{"compound": "orthorhombic tridymite (SiO2)", "space_group": "No. 20", "system": "+2.4% (010) biaxial strain, out-of-plane dimension fixed", "method": "HSE06+BSE", "binding energy of the lowest Q = 0 exciton [eV]": 1.409, "BSE refractive index at 589 nm": 1.519, "expt.": "unstrained SiO2 (quartz, P3121): refractive index 1.553 (at 589.3 nm, 293 K); unstrained SiO2 (α-quartz, P3121): exciton binding energy 0.6 eV (single crystal, approximate, absorption edge minus first exciton peak)"}
{"compound": "CrPd9Ag2", "space_group": "No. 123", "system": "spin-polarized, FM", "method": "vdW-DF-cx", "remark": "doubtful", "magnetization M [μB/atom]": 0.3}
{"compound": "trigonal Se", "space_group": "P3121", "system": "+4.5% uniaxial strain along [11-20], other dimensions held", "method": "rev-vdW-DF2", "calculated smallest valence-to-conduction band gap at the same k-point [eV]": 0.577, "expt.": "unstrained Se (P3221): smallest direct gap 1.95 eV (at an unstated temperature)"}
{"compound": "TiTcPtAl", "space_group": "No. 216", "method": "sX-LDA", "calculated smallest valence-to-conduction band gap at the same k-point [eV]": 0.288}
{"compound": "Ag3Co3Al", "space_group": "No. 160", "method": "SevenNet-l3i5 (machine-learned potential)", "remark": "without LO-TO splitting", "ω_max(Γ) [1/cm]": 352}
{"compound": "Mo2Re2S5TeSe2", "space_group": "No. 6", "system": "+1% [100] uniaxial strain", "method": "rVV10", "electronic density of states near the Fermi level (within about 0.4 eV) [states/eV per atom]": 0.466, "strain energy E_s [meV atom⁻¹]": 0.728, "axial stress under uniaxial loading (tensile positive) [GPa]": 1.098}
{"compound": "CdTe", "system": "[001]–[110] shear strain: +4.5%", "method": "MS0", "strain energy E_s [meV atom⁻¹]": 4.633, "shear stress component [GPa]": 0.955}
{"compound": "NbMo2S3Se3", "space_group": "No. 156", "system": "+1% [1-100] uniaxial strain", "method": "LDA+SOC", "electronic density of states near the Fermi level (within about 0.2 eV) [states/eV per atom]": 0.313}
{"compound": "Ta3W13", "space_group": "Amm2", "method": "GGA-PBEsol", "V/N [Å^3/atom]": 16}
{"compound": "Zr2N2Te", "space_group": "No. 164", "system": "+1.5% [11-20] uniaxial strain", "method": "r²SCAN", "V/N [Å^3/atom]": 17}
{"compound": "YLu5Ru4Ni2", "space_group": "No. 139", "method": "LDA (VWN)", "electronic density of states near the Fermi level (within about 0.4 eV) [states/eV per atom]": 0.579}
{"compound": "ZrIr7", "space_group": "No. 225", "method": "r²SCAN", "V/N [Å^3/atom]": 15}
{"compound": "GaIn3AlN5", "space_group": "No. 44", "method": "mTASK", "electron effective mass m* [m₀]": 0.12}
{"compound": "BeCo2Si", "space_group": "No. 123", "method": "vdW-DF2", "bulk modulus B_0 [GPa]": 190}
{"compound": "Li2YScTe4", "space_group": "No. 10", "method": "GGA-PBEsol", "remark": "without LO-TO splitting", "ω_max(Γ) [1/cm]": 262}
{"compound": "Cu2GeSe3", "space_group": "No. 8", "method": "HSE12", "electronic density of states near the Fermi level (within about 0.4 eV) [states/eV per atom]": 0.189}
{"compound": "Zn3Ga2Se6", "space_group": "No. 146", "method": "r²SCAN", "length of lattice vector a [Å]": 6.866, "lattice parameter c [Å]": 19.35, "mass per unit volume [g cm⁻³]": 5.104, "mean NN distance [Å]": 2.408, "shortest Ga–neighbor distance in the first coordination shell [Å]": 2.422, "longest Ga–neighbour distance in the first coordination sphere [Å]": 2.445}
{"compound": "RuPdNi2B2", "space_group": "No. 42", "system": "(010) biaxial strain, ε = -1.6%", "method": "GGA-PBEsol", "remark": "doubtful: the average over energy may be far from the value at the Fermi level itself, and can even change the other way", "electronic density of states near the Fermi level (within about 0.2 eV) [states/eV per atom]": 0.445}
{"compound": "V10MnCuSi4", "space_group": "I-42m", "system": "at 20 GPa", "method": "BEEF-vdW", "electronic density of states near the Fermi level (within about 0.4 eV) [states/eV per atom]": 0.722}
{"compound": "RhCo3Al4", "space_group": "No. 123", "system": "+0.75% [001] uniaxial strain", "method": "SOGGA", "electronic density of states near the Fermi level (within about 0.2 eV) [states/eV per atom]": 0.501, "strain energy E_s [meV atom⁻¹]": 0.465, "axial stress under uniaxial loading (tensile positive) [GPa]": 1.891}
{"compound": "C6H8N2O2", "space_group": "P21/c", "system": "+1.2% biaxial strain in the (001) plane", "method": "rVV10", "electron effective mass m* [m₀]": 2.52}
{"compound": "MnCoP", "space_group": "P-62m", "method": "HSE", "electronic density of states near the Fermi level (within about 0.2 eV) [states/eV per atom]": 0.267, "spin polarisation near the Fermi level [%]": -1.29, "largest single-site spin moment (m_max) [μ_B]": 3.969}
{"compound": "Zn2SnPbAs2Sb2", "space_group": "No. 42", "method": "r²SCAN", "electronic density of states near the Fermi level (within about 0.4 eV) [states/eV per atom]": 0.134, "energy difference ΔE with respect to the C2 ordered configuration [meV atom⁻¹]": 1.136}
{"compound": "CuTe", "space_group": "No. 136", "method": "PBEsol+SOC", "electronic density of states near the Fermi level (within about 0.2 eV) [states/eV per atom]": 0.787}
{"compound": "NbMoTe4", "space_group": "No. 38", "system": "ε = +1.6% along [100], all other strain components zero", "method": "rev-vdW-DF2", "electronic density of states near the Fermi level (within about 0.2 eV) [states/eV per atom]": 0.611, "strain energy E_s [meV atom⁻¹]": 2.194, "axial stress under uniaxial loading (tensile positive) [GPa]": 1.816}
{"compound": "Mn4Hg2SeTe5", "space_group": "No. 8", "system": "keeping the Cd4Hg2SeTe5 lattice", "method": "r²SCAN", "largest single-site spin moment (m_max) [μ_B]": 4.515}
{"compound": "Sn6In6P2N", "space_group": "No. 12", "method": "PET-OMat-S (machine-learned potential)", "E_f [eV/atom]": 0.1}
{"compound": "Cu3AsS4", "space_group": "No. 215", "system": "(111) biaxial strain, ε = -2%", "method": "GGA-PBEsol", "electronic density of states near the Fermi level (within about 0.2 eV) [states/eV per atom]": 0.296, "strain energy E_s [meV atom⁻¹]": 6.590, "half-trace of the in-plane stress tensor (compression negative) [GPa]": -2.994}
{"compound": "C4H5N3O2", "space_group": "No. 1", "system": "ε = +2% along [010], all other strain components zero", "method": "r²SCAN", "reciprocal of the direction-averaged inverse hole effective mass [m₀]": 1.722}
{"compound": "Pd3AgCu2Au2", "space_group": "No. 160", "method": "WC", "electronic density of states near the Fermi level (within about 0.2 eV) [states/eV per atom]": 0.360}
{"compound": "HfNi2Al5", "space_group": "I4/mmm", "system": "-4.5% biaxial strain in the (001) plane, other dimensions held", "method": "HSE", "electronic density of states near the Fermi level (within about 0.2 eV) [states/eV per atom]": 0.189}
{"compound": "Ru2Ni3Al3Si2", "space_group": "No. 38", "system": "(001) biaxial strain, ε = +2%", "method": "GGA-PBEsol", "electronic density of states near the Fermi level (within about 0.2 eV) [states/eV per atom]": 0.332, "strain energy E_s [meV atom⁻¹]": 11.08, "half-trace of the in-plane stress tensor (compression negative) [GPa]": 7.131}